{"formula": "TiW₂O₆", "sg": "P2₁/c, #14", "xc": "r²SCAN+U", "remark": "the magnetic order is undecided", "max. atomic moment [Bohr magnetons]": 1.00, "magnetic polarization J [T]": 0.46, "absolute value of the spin polarization at EF [%]": 100, "FM stabilisation energy against the most favourable competing order [meV per magnetic atom]": 0.0}
{"formula": "Zr₈N₉", "sg": "Cmcm, #63", "xc": "r2SCAN meta-GGA", "atomic volume [Å³ per atom]": 12.2}
{"formula": "LaAlO3", "sg": "C2/c", "xc": "r2SCAN meta-GGA", "atomic volume [Å³ per atom]": 14.4, "observed": "LaAlO3 (Pm-3m): volume = 11.11 Å³/atom (diffraction)"}
{"formula": "Sc₂Ge₂TeF₁₃", "sg": "P1̄, #2", "xc": "a fit to the RPA's screening (on r²SCAN's bands)", "inverse screening length μ [Å⁻¹]": 1.30}
{"formula": "Cs₃Sb₃O₈", "sg": "C2, #5", "case": "spin-restricted", "xc": "r2SCAN meta-GGA", "density [g/cm³]": 4.99, "energy of cohesion [eV per atom]": 3.81}
{"formula": "Ni₂Pd₃Cu", "sg": "P3̄m1, #164", "xc": "r2SCAN meta-GGA", "decomposition energy (negative if stable) [meV per atom]": 57, "DOS(EF) [per eV per atom]": 0.67}
{"formula": "Ti₂Nb₇WSe₁₆", "sg": "P6̄m2, #187", "xc": "r²SCAN+rVV10", "remark": "the magnetic order is undecided", "max. atomic moment [Bohr magnetons]": 0.74, "magnetic polarization J [T]": 0.03, "absolute value of the spin polarization at EF [%]": 38, "FM stabilisation energy against the most favourable competing order [meV per magnetic atom]": 3}
{"formula": "YReN₃", "sg": "Pnma, #62", "xc": "r2SCAN meta-GGA", "G-modulus [GPa]": 134, "Young's modulus [GPa]": 346}
{"formula": "LaCoSn", "sg": "P6₃/mmc, #194", "xc": "r2SCAN meta-GGA", "bulk modulus [GPa]": 63}
{"formula": "Ni₂PtO₄", "sg": "P4₁22, #91", "xc": "r²SCAN+U", "energy gain of the most stable altermagnetic configuration over the lowest non-altermagnetic one [meV per magnetic atom]": -12.2}
{"formula": "Be₂AlPN₄", "sg": "Pnma, #62", "xc": "G0W0 with the Bethe-Salpeter equation (from r²SCAN)", "remark": "estimated for the indirect exciton, with the direct one at 7.14 eV", "calculated optical band gap (G0W0-BSE) [eV]": 7.04}
{"formula": "AlBSF4", "sg": "P21/c", "xc": "r²SCAN+rVV10", "atomic volume [Å³ per atom]": 12.1}
{"formula": "barium antimonate", "sg": "P3̄1m, #162", "case": "(21̄1̄2)-oriented surface", "xc": "r2SCAN meta-GGA", "surface energy per unit area [J m⁻²]": 0.95}
{"formula": "manganese(II) fluoride", "sg": "Fd3̄m, #227", "xc": "HSE06 hybrid DFT", "magnetization M [Bohr magnetons per atom]": 0.00}
{"formula": "Er₆CoBr₁₀", "sg": "P1̄, #2", "xc": "HSE06 hybrid DFT", "remark": "4f levels left out", "calculated E_gap [eV]": 0.64}
{"formula": "In₂SnO₅", "sg": "P1̄, #2", "xc": "r²SCAN+rVV10", "density [g/cm³]": 7.22, "decomposition energy (negative if stable) [meV per atom]": 63, "energy of cohesion [eV per atom]": 4.74}
{"formula": "WBO4", "sg": "Amm2", "xc": "r²SCAN+U", "density [g/cm³]": 7.39, "decomposition energy (negative if stable) [meV per atom]": 131}
{"formula": "CuMoTe2S6", "sg": "P2", "xc": "r²SCAN+rVV10", "atomic volume [Å³ per atom]": 27.0}
{"formula": "Ti₆Mn₉Ga₂Si", "sg": "P3̄m1, #164", "xc": "r2SCAN meta-GGA", "bulk modulus [GPa]": 86}
{"formula": "AlHfBO₅", "sg": "P2₁/c, #14", "xc": "r2SCAN meta-GGA", "E_f [eV per atom]": -3.16}
{"formula": "LaHf₃As₄", "sg": "P6₃/mmc, #194", "xc": "r²SCAN+rVV10", "E_f [eV per atom]": -1.27}
{"formula": "Ac₂NI₃", "sg": "Pbcn, #60", "xc": "vdW-DF-cx", "density [g/cm³]": 6.87, "decomposition energy (negative if stable) [meV per atom]": 8}
{"formula": "NiPdF₄", "sg": "Pmn2₁, #31", "xc": "r²SCAN+U", "magnetization M [Bohr magnetons per atom]": 0.00}
{"formula": "ScNi₄S₂", "sg": "P4₂/mnm, #136", "xc": "r2SCAN meta-GGA", "E_f [eV per atom]": -0.65}
{"formula": "Nb₁₂B₂N₅", "sg": "Cm, #8", "case": "spin-restricted", "xc": "r2SCAN meta-GGA", "atomic volume [Å³ per atom]": 13.1}
{"formula": "Mo₃N₂H", "sg": "P6₃/mmc, #194", "xc": "r2SCAN meta-GGA", "G-modulus [GPa]": 204, "Young's modulus [GPa]": 512}
{"formula": "Zn3InN3", "sg": "Cmc21", "xc": "r2SCAN meta-GGA", "magnetization M [Bohr magnetons per atom]": 0.00}
{"formula": "FeIn₂Si", "sg": "P4/nmm, #129", "xc": "r2SCAN meta-GGA", "density [g/cm³]": 7.14, "energy of cohesion [eV per atom]": 3.63, "DOS(EF) [per eV per atom]": 0.29}
{"formula": "Sc₂WO₅", "sg": "C2/m, #12", "xc": "r2SCAN meta-GGA", "E_f [eV per atom]": -3.13}
{"formula": "Li₃₁Mg₈Mn₇N₂₈", "sg": "P1, #1", "xc": "r2SCAN meta-GGA", "remark": "the magnetic order is undecided", "magnetization M [Bohr magnetons per atom]": 0.16}
{"formula": "tetragonal bismuth cobaltite", "xc": "r2SCAN meta-GGA", "density [g/cm³]": 8.00, "decomposition energy (negative if stable) [meV per atom]": 45, "energy of cohesion [eV per atom]": 4.37}
{"formula": "TiCrPt₄", "sg": "Pmmm, #47", "xc": "DFT (PBEsol)", "max. atomic moment [Bohr magnetons]": 2.12, "magnetic polarization J [T]": 0.00, "absolute value of the spin polarization at EF [%]": 0.00, "FM stabilisation energy against the most favourable competing order [meV per magnetic atom]": -160}